Computed values

PBE0 run on Bi3SbTe6 (R3m) finished: theoretical minimum direct band gap = 0.837 eV
GGA-PBE run on LiZnSb (P4/nmm), +1.5% biaxial strain in the (100) plane finished: volume per atom = 21.5 Å³/atom
LDA run on tausonite (strontium titanate), +1.5% [111] uniaxial strain finished: total energy per atom referenced to zero strain = 2.349 meV atom⁻¹, σ (uniaxial, tension positive) = 4.369 GPa
GGA-PBEsol run on FePtNi2 (F-43m, no. 216) (remark: doubtful) finished: ΔHf = 0.24 eV atom⁻¹
rev-vdW-DF2 run on h-boron nitride, +2.4% [11-20] uniaxial strain finished: lattice parameter c = 6.555 Å, density = 2.263 g/cc, mean distance to the closest neighbouring atom = 1.449 Å, min. B–1NN distance = 1.449 Å, longest B bond length in the first coordination shell = 1.470 Å, average transverse strain = -0.207 %; vs experiment: unstrained BN (hexagonal (h-BN), P63/mmc): a = 2.504, c = 6.661 Å; unstrained BN (hexagonal, P63/mmc): density 2.25 g/cm³ (theoretical)
HSE run on HfPt2SeTe5 (P3m1, no. 156) finished: theoretical E_gap = 0.00 eV
GGA-PBEsol run on CoNiCu (C2, no. 5), (010) in-plane biaxial strain of -1.5% finished: density of electronic states g(E) within roughly 0.2 eV on either side of the Fermi level = 1.176 states/eV per atom, spin polarization around the Fermi energy = -72.58 %, maximum local spin moment = 1.610 μB, mean in-plane stress (negative in compression) = -6.013 GPa
WC run on Si2CGe (P3m1, no. 156), uniaxial [0001] strain of -3.6%, laterally clamped finished: density of electronic states g(E) within roughly 0.2 eV on either side of the Fermi level = 0.202 states/eV per atom, mean Fermi velocity ⟨vF⟩ = 4.720 10⁵ m/s
GGA-PBEsol run on CePd2Ga2 (P4/nmm, no. 129), (110) in-plane biaxial strain of -0.75% finished: spin polarization around the Fermi energy = 46.00 %, maximum local spin moment = 0.575 μB, total energy per atom referenced to zero strain = 0.344 meV atom⁻¹, mean in-plane stress (negative in compression) = -0.410 GPa
GGA-PBEsol run on HfTi2V2N5 (Immm, no. 71), applied [100]–[001] shear of +4.5% finished: density of electronic states g(E) within roughly 0.2 eV on either side of the Fermi level = 0.609 states/eV per atom, total energy per atom referenced to zero strain = 13.29 meV atom⁻¹, shearing stress (τ) = 9.923 GPa
HSE06@PBE run on ordered HfS1.75Se0.25 (P3m1, no. 156), (0001) in-plane biaxial strain of -2.25% finished: theoretical minimum direct band gap = 1.494 eV
AM05 run on Ga5P4As (Cm) finished: theoretical E_gap = 1.46 eV; vs experiment: GaP0.8As0.2 (alloy, F-43m): band gap 2.06 eV (polycrystal, indirect, photovoltaic and luminescence)
GGA-PBEsol run on Ga2PSb (P-4m2), +0.5% biaxial strain in the (001) plane (remark: without LO-TO splitting) finished: ω_max(Γ) = 320 cm⁻¹
GGA-PBEsol run on NiAs-type NiTe (P63/mmc), +1% biaxial strain in the (0001) plane, other dimensions held (remark: without LO-TO splitting) finished: ω_max(Γ) = 212 cm⁻¹
LDA run on inverse perovskite Ti3AlN (remark: without LO-TO splitting) finished: ω_max(Γ) = 683 cm⁻¹
r²SCAN run on Co4Hf4Si7 (I4/mmm), -3% biaxial strain in the (001) plane finished: density of electronic states g(E) within roughly 0.4 eV on either side of the Fermi level = 0.416 states/eV per atom, total energy per atom referenced to zero strain = 39.38 meV atom⁻¹, mean in-plane stress (negative in compression) = -16.09 GPa
GGA-PBEsol run on K3BaSe2I (P4/mmm, no. 123) finished: density = 3.071 g/cc, mean distance to the closest neighbouring atom = 3.308 Å, cell parameter a = 6.617 Å, lattice parameter c = 6.663 Å, mean distance d_avg of the 6 nearest atoms from the I site = 3.316 Å
GGA-PBE run on HfNbGe4 (F222, no. 22), (001) in-plane biaxial strain of +3% finished: volume per atom = 18.0 Å³/atom
WC run on CaSnHf2O6 (P4/mmm, no. 123), lattice fixed to that of PbSnHf2O6 finished: theoretical E_gap = 2.75 eV
PBE+D3(BJ) run on ZrCl4 (zirconium tetrachloride) (P2/c, no. 13), -1% [100] uniaxial strain finished: static dielectric constant κ = 6.1
GGA-PBE run on L10 iron platinum finished: magnetic moment per atom = 1.64 μB per atom; vs experiment: net moment 1.7 μB/atom
r²SCAN run on In2ScTiO6 (I4/m) finished: theoretical E_gap = 0.00 eV
LDA run on ordered Sr0.5Ca0.5TiO3 (P4mm, no. 99), (001) in-plane biaxial strain of +1.2% (remark: doubtful) finished: effective mass of electrons = 0.57 m_e
GGA-PBE run on LuTaO4 (lutetium tantalate) (P-4m2, no. 115) finished: volume per atom = 11.4 Å³/atom; vs experiment: LuTaO4 (P2/c): volume 11.92 Å³/atom (diffraction)
GGA-PBEsol run on SmMn2Si2 (I4/mmm, no. 139), (001) in-plane biaxial strain of -3% finished: volume per atom = 15.1 Å³/atom
GGA-PBEsol run on YGaN2 (P3m1, no. 156), under biaxial strain of +2.4% in the (0001) plane, other dimensions fixed finished: theoretical E_gap = 0.66 eV
PBE+D3(BJ) run on simple cubic antimony (remark: doubtful) finished: density of electronic states g(E) within roughly 0.2 eV on either side of the Fermi level = 0.475 states/eV per atom
GGA-PBEsol run on Mg2ClBr3, sheet finished: E_vac − E_VBM = 7.32 eV
PET-OMAD-S (machine-learned potential) run on AlC (P6_3/mmc, no. 194) (remark: without LO-TO splitting) finished: ω_max(Γ) = 659 cm⁻¹
GGA-PBE run on Na2O (sodium oxide) (Fm-3m, no. 225) finished: ΔHf = -1.20 eV atom⁻¹; vs experiment: formation enthalpy -99.4 kcal/mol (anti-fluorite, 298 K)
PET-OMat-S (machine-learned potential) run on V3CrO8 (C2/m, no. 12), (100) in-plane biaxial strain of +1.5% finished: total energy per atom referenced to zero strain = 3.266 meV atom⁻¹, mean in-plane stress (negative in compression) = 3.372 GPa
GGA-PBEsol run on HfVO4 (Pc, no. 7), spin-paired calculation finished: cell parameter a = 4.915 Å, cell parameter along the b axis = 4.814 Å, lattice parameter c = 5.303 Å, density = 7.821 g/cc, mean distance to the closest neighbouring atom = 1.897 Å